{"compound": "tetragonal germania", "method": "LAK", "formation enthalpy [eV atom⁻¹]": -1.8, "lab value": "formation enthalpy = -580.1 kJ/mol (298.15 K)"}
{"compound": "sodium metaborate", "space_group": "R-3c, #167", "method": "B3LYP", "average volume per atom [Å^3/atom]": 11, "lab value": "volume = 11.08 Å³/atom (diffraction)"}
{"compound": "Cr₂₃C₆", "space_group": "Fm-3m, #225", "method": "r²SCAN", "Cr spin moment [μB]": 2.40}
{"compound": "AgIO3", "space_group": "Pca21", "method": "r²SCAN", "calculated VBM–CBM gap [eV]": 2.7, "lab value": "band gap = 3.4 eV (approximate value)"}